First-principles data

Mn5O8 in C2/m by TPSS → maximum atom-resolved spin moment 3.974 μB [measured: ordered moment = 2.4 μB (for Mn, 9 K, neutron powder diffraction)]
MnCoP in Pnma by GGA-PBE → DOS near EF (about ±0.4 eV) 0.496 states/eV per atom, spin polarization P close to the Fermi level -20.41 %, maximum atom-resolved spin moment 2.738 μB
TaNb2 in Fmmm, biaxially strained by -0.8% in the (001) plane by revPBE → calculated band gap Eg 0.0 eV
Fe2PtPdNi4 in Pmmm by PET-OMat-S (machine-learned potential) → bulk modulus B 160 GPa
Ni3Cu3Sn2 in Pmm2, under uniaxial strain of +1.2% in the [001] direction by GGA-PBE → calculated band gap Eg 0.0 eV
HfV3O8 in Pm by DFT-LDA → net magnetization 0.2 μB per atom
ScCu2GaO4 in P-3m1, at 12 GPa by r2SCAN0 (remark: doubtful: the step to a band edge, which was taken from another method's bands, may not hold here) → calculated direct gap Eg,dir 4.668 eV
TiIrSi4 in R-3m by DFT-LDA → DOS near EF (about ±0.2 eV) 0.380 states/eV per atom
Pb2SeCTe5 in P3m1, in the unit cell of Sn2SeCTe5 by rev-vdW-DF2 (remark: doubtful: the result may have an error that comes from the set-up or the analysis) → mean radius of the first coordination shell around the lead site 3.140 Å
ZnGeN2 in R3m, +1.6% biaxial strain in the (0001) plane by PW91 → lowest zone-center optical phonon frequency (negative if imaginary) 122.3 cm-1
Mo5Ge3 in I4/mcm, +1.6% biaxial strain in the (001) plane by PET-MAD-S 1.6 (machine-learned potential) → volume 15 Å³ per atom
Li3Mn2Zn3 in P4mm by DFT-LDA → net magnetization 0.9 μB per atom
In2AsSb in C222, under uniaxial strain of -1.5% in the [100] direction by GGA-PBEsol → DOS near EF (about ±0.2 eV) 0.398 states/eV per atom, energy difference ΔE with respect to the unstrained lattice 1.168 meV per atom, uniaxial stress (+ tensile, − compressive) -1.030 GPa
Be2MnCo in Fm-3m by r2SCAN+rVV10 → DOS near EF (about ±0.2 eV) 0.374 states/eV per atom, mean magnitude of the group velocity on the Fermi surface 4.710 10⁵ m/s, spin polarization P close to the Fermi level -38.48 %, maximum atom-resolved spin moment 3.080 μB
TaNbCo6 in P4/mmm, under uniaxial strain of +2.4% in the [001] direction by WC → calculated band gap Eg 0.0 eV
Zn3S2Se in Cm, under uniaxial strain of -2.4% in the [100] direction by PET-MAD-S 1.6 (machine-learned potential) → volume 20 Å³ per atom